Computed values

* HfGeO4 (Cmmm), under biaxial strain of +3% in the (001) plane, other dimensions fixed: DFT (LDA) mean NN distance 1.966 angstrom, minimum distance from O to its nearest neighbors 1.945 angstrom, longest O bond length in the first coordination shell 2.142 angstrom
* ZrNi4Zn (F-43m), under uniaxial strain of +0.8% in the [001] direction: DFT (LDA) electronic density of states near the Fermi level (within about 0.2 eV) 0.582 states/eV per atom, energy relative to the unstrained structure 0.492 meV/atom, longitudinal stress in uniaxial tension (+) or compression (−) 1.472 GPa
* YIn2AlN4 (I-4m2): PET-OMAD-S (machine-learned potential) mean atomic volume 12.1 Å^3/atom
* alpha-Fe: rSCAN mean atomic volume 11.6 Å^3/atom; vs measured: volume 11.64 Å³/atom (10 K, diffraction)
* VCl2 (C2/m): r2SCAN+rVV10 maximum local spin moment 2.425 μ_B
* TiTaWVC2 (Pm), under uniaxial strain of +0.75% in the [100] direction: DFT (r2SCAN) lattice parameter a 5.247 angstrom, length of lattice vector b 3.021 angstrom, lattice parameter c 9.494 angstrom, mass per unit volume 10.76 g/cm3, mean NN distance 2.101 angstrom, minimum distance from V to its nearest neighbors 2.065 angstrom
* WO2 (Fm-3m): rev-vdW-DF2 bulk elastic modulus 309 GPa
* SnGeSe2, two-dimensional crystal, uniaxially strained by +1% along a shortest lattice vector: DFT-PBE (remark: without LO-TO splitting) highest optical phonon frequency at Γ 219 cm⁻¹
* chalcopyrite ZnGeAs2: WC bulk elastic modulus 74 GPa
* cubic SbNa3: SevenNet-l3i5 (machine-learned potential) mean atomic volume 27.0 Å^3/atom; vs measured: SbNa3 (P63/mmc): volume 29.48 Å³/atom (diffraction)
* antifluorite Mg2Pb: DFT-PBEsol lattice parameter a 6.829 angstrom, mass per unit volume 5.335 g/cm3, mean NN distance 2.957 angstrom, minimum distance from Mg to its nearest neighbors 2.957 angstrom, longest Mg bond length in the first coordination shell 2.957 angstrom; vs measured: a = 6.836 Å (antifluorite, 298 K), density 5.1 g/cm³ (antifluorite)
* Janus SnSSe (P3m1), at 0.5 GPa: PET-OMAD-S+D3(BJ) (machine-learned potential) mean atomic volume 22.0 Å^3/atom
* Sn3Si3C4Ge2 (P3m1), under uniaxial strain of -4.5% in the [1-100] direction: rev-vdW-DF2 lattice parameter a 3.258 angstrom, lattice parameter c 20.67 angstrom, mass per unit volume 5.380 g/cm3, mean NN distance 2.108 angstrom, minimum distance from C to its nearest neighbors 1.879 angstrom, longest C bond length in the first coordination shell 2.172 angstrom
* SnGa4Se7 (Pc), under uniaxial strain of -1% in the [001] direction: DFT-PBEsol mean atomic volume 26.0 Å^3/atom; vs measured: unstrained SnGa4Se7 (Pc): volume 26.25 Å³/atom (293 K, diffraction)
* In3GaSe4 (P3m1), -3% biaxial strain in the (0001) plane: PET-OMat-S+D3(BJ) (machine-learned potential) (remark: without LO-TO splitting) highest optical phonon frequency at Γ 268 cm⁻¹
* V2ReRu (Fm-3m): DFT-PBE minimum optical phonon frequency ω_min at the Γ point (imaginary modes negative) 155.6 cm⁻¹
* YCuOS (Pmm2), at 15 GPa: DFT (r2SCAN) computed electronic band gap 0.00 eV
* Cd3Zn3Se2Te4 (P3m1), under uniaxial strain of +3% in the [1-100] direction: SevenNet-0 (machine-learned potential) energy relative to the unstrained structure 3.119 meV/atom, longitudinal stress in uniaxial tension (+) or compression (−) 1.101 GPa
* Na3PS2Se2 (Cc), Cc configuration: HSEsol (remark: doubtful: it includes the strain energy of another functional's geometry) energy relative to the Fmm2 ordering 3.275 meV/atom
* AlB2N3 (Cmc2_1): DFT-PBEsol Voigt–Reuss–Hill shear modulus 212.6 GPa, Young's modulus (Voigt–Reuss–Hill average) 513.1 GPa, Hill-averaged Poisson ratio 0.207, theoretical Vickers hardness (Hv, empirical model) 32.10 GPa, aggregate compressional wave velocity VP 12.84 km/s
* WMoS3Se (P3m1): GW (G0W0 from PBE) computed electronic band gap 1.16 eV
* Mg3ZnSe4 (R-3m), at 6 GPa: DFT-PBEsol mean atomic volume 18.4 Å^3/atom
* V4CN3 (Cmmm): DFT (LDA) bulk elastic modulus 345 GPa
* rammelsbergite (NiAs2) (Pnnm), +1.2% uniaxial strain along [010]: DFT-PBEsol electronic density of states near the Fermi level (within about 0.2 eV) 0.411 states/eV per atom, energy relative to the unstrained structure 1.626 meV/atom, longitudinal stress in uniaxial tension (+) or compression (−) 2.682 GPa
* B2 NiAl (Pm-3m): DFT (r2SCAN) electronic density of states near the Fermi level (within about 0.2 eV) 0.400 states/eV per atom, average band velocity magnitude at EF 7.223 10⁵ m/s, orientationally averaged unscreened plasma frequency 7.339 eV, orientation-averaged ρλ product 7.274 10⁻¹⁶ Ω m²
* Ba2LaNbO6 (C2/m), biaxially strained by -2.4% in the (001) plane: DFT (r2SCAN) electron effective mass 0.82 mₑ
* Fe2Pt3Ni3 (Pmm2): DFT-PBEsol lattice parameter a 3.642 angstrom, length of lattice vector b 5.289 angstrom, lattice parameter c 5.240 angstrom, mass per unit volume 14.36 g/cm3, mean NN distance 2.497 angstrom, minimum distance from Pt to its nearest neighbors 2.464 angstrom
* LaAg2 (P6/mmm): DFT-PBEsol electronic density of states near the Fermi level (within about 0.2 eV) 0.887 states/eV per atom, average band velocity magnitude at EF 4.061 10⁵ m/s
* LaCo2C2 (I4/mmm): DFT-PBE (remark: doubtful: it includes the strain energy of another functional's geometry) E_form -0.21 eV/atom
* OsSnS (Pmn2_1): DFT-PBEsol mean atomic volume 17.9 Å^3/atom
* Li2PdCrO4 (C2/m): PBE+U mean atomic volume 9.8 Å^3/atom
* NiHfTa2O8 (P2): MACE-MPA-0 (machine-learned potential) minimum optical phonon frequency ω_min at the Γ point (imaginary modes negative) 86.93 cm⁻¹